crystal	space group	system	theory	remark	result	observed
Mo2PdSi3	Amm2	-	r²SCAN	-	density 7.557 g/cm3; average nearest-neighbor distance 2.551 Å; cell length a 4.496 Å; unit cell dimension b 4.503 Å; c 8.306 Å; average distance from the Pd site to its 10 nearest neighbors 2.684 Å	-
orthorhombic W2CSi	Imm2	-	PET-MAD-S 1.6 (machine-learned potential)	-	shear modulus (VRH average) 156.8 GPa; Young's modulus (Voigt–Reuss–Hill average) 394.2 GPa; ν_H 0.257; longitudinal sound velocity v_l (polycrystalline) 6.012 km s⁻¹; shear sound speed (polycrystalline) 3.437 km s⁻¹; Debye temperature (elastic) 486.6 K	-
trigonal Ga2AlAs3	P3m1	+3.6% biaxial strain in the (0001) plane, other dimensions held	r²SCAN	-	calculated bandgap energy 0.62 eV	-
hexagonal LaCuSb	P-6m2	-	revTPSS	-	N(E) within ~0.2 eV of E_F 0.794 states/eV per atom; Fermi velocity averaged over the Fermi surface 3.171 10⁵ m/s	-
tetragonal Li3AsO4	I-42m	-	GAM	-	minimum optical phonon frequency ω_min at the Γ point (imaginary modes negative) 243.7 cm⁻¹; mean electronic dielectric constant ε_∞ 2.718; directionally averaged long-wavelength refractive index 1.649; optical birefringence (extraordinary minus ordinary) 0.011	-
triclinic In2GaAlSb3As	P1	-1% biaxial strain in the (001) plane	LDA	-	mean atomic volume 28.8 Å³ per atom	-
defect chalcopyrite ZnAl2Te4	-	-	HSE06	-	calculated min. direct gap 2.517 eV	-
rhombohedral Cd3S2Se	R3m	-	PBEsol	without LO-TO splitting	top zone-centre optical mode 289 cm⁻¹	-
tetragonal Ti3Co2Cu	P4/mmm	+3% biaxial strain in the (001) plane	EAM (force field)	without LO-TO splitting	top zone-centre optical mode 271 cm⁻¹	-
tetragonal K2MgGeTe4	I-42m	-	PET-OMAD-S (machine-learned potential)	without LO-TO splitting	top zone-centre optical mode 261 cm⁻¹	-
tetragonal Ag2Cu	I4/mcm	-	rMS-RPBEl	-	mean atomic volume 15.8 Å³ per atom	-
Li2AuCu3	P4/mmm	-	SCAN	doubtful: it includes the strain energy of another functional's geometry	formation energy -0.03 eV atom⁻¹	-
rhombohedral In2Ga5P3As4	R3m	-	r²SCAN	-	formation energy -0.43 eV atom⁻¹	-
tetragonal Ru2Pt	I4/mmm	-	PBEsol	-	basal-plane ρλ 4.358 10⁻¹⁶ Ω m²; ρ_0λ along c 9.773 10⁻¹⁶ Ω m²	-
monoclinic Mo3SSe4Te	Cm	-1.2% biaxial strain in the (100) plane	rVV10	-	minimum optical phonon frequency ω_min at the Γ point (imaginary modes negative) 81.14 cm⁻¹	-
MoC	Cmcm	at 8 GPa	HSE12	-	calculated bandgap energy 0.00 eV	MoC (phase not stated) at ambient pressure: band gap 0 eV (a metal, no gap)
cubic perovskite CsCaBr3	Pm-3m	+0.5% uniaxial strain along [001]	PBE0	-	calculated min. direct gap 6.678 eV	-
Ba7CaO8	P-6m2	-	r²SCAN	-	density 5.943 g/cm3; average nearest-neighbor distance 2.659 Å; cell length a 7.475 Å; c 6.521 Å; average distance d_avg from Ba to the 6 nearest atoms 2.720 Å; average distance d_avg from Ca to the 6 nearest atoms 2.605 Å	-
A15 Fe	Pm-3n	-	r²SCAN	-	mean atomic volume 12.0 Å³ per atom	Fe (Im-3m): volume 11.64 Å³/atom (10 K, diffraction)
monoclinic HfPt2S2Se4	C2/m	-	HSE06+D3(BJ)	-	bulk modulus B 49 GPa	-
rhombohedral PbAlBHfSe6	R3	-	SCAN+rVV10	-	mean atomic volume 25.2 Å³ per atom	-
cubic perovskite BaNbO3	-	-	HSE06	-	N(E) within ~0.2 eV of E_F 0.175 states/eV per atom	-
La2S2Po	C2/m	-	PBEsol	-	mean atomic volume 30.0 Å³ per atom	-
NbIrGa	P-62m	-	r²SCAN	-	intrinsic resistivity at 300 K 55.4 μΩ-cm	-
α-TeO2	P41212	-	r²SCAN	-	mean atomic volume 15.1 Å³ per atom	volume 14.70 Å³/atom (diffraction)
tetragonal Ti2ZrNi4Sb4	I-42m	-	PET-OMat-S (machine-learned potential)	-	formation energy -0.55 eV atom⁻¹	-
Nb3Ni	Pm-3n	-	SevenNet-l3i5 (machine-learned potential)	-	longitudinal sound velocity v_l (polycrystalline) 5.539 km s⁻¹; shear sound speed (polycrystalline) 2.546 km s⁻¹; Debye temperature (elastic) 334.1 K	-
LiZrSe2	P-3m1	+1.5% uniaxial strain along [0001]	LDA	without LO-TO splitting	top zone-centre optical mode 327 cm⁻¹	-
CuI	Cmme	-	HSE06+D3(BJ)	-	mean atomic volume 28.7 Å³ per atom	CuI (F-43m): volume 29.08 Å³/atom (diffraction)
cubic SrCaPtCu	F-43m	on the lattice of SrCaPtAu	HSE06	-	calculated bandgap energy 0.00 eV	-
trigonal Mg2Zn2S3Te	P3m1	-	PBE0	-	calculated min. direct gap 1.799 eV	-
triclinic Ra3Sr3Te2O4	P-1	-	PET-MAD-S 1.6 (machine-learned potential)	-	mean atomic volume 31.0 Å³ per atom	-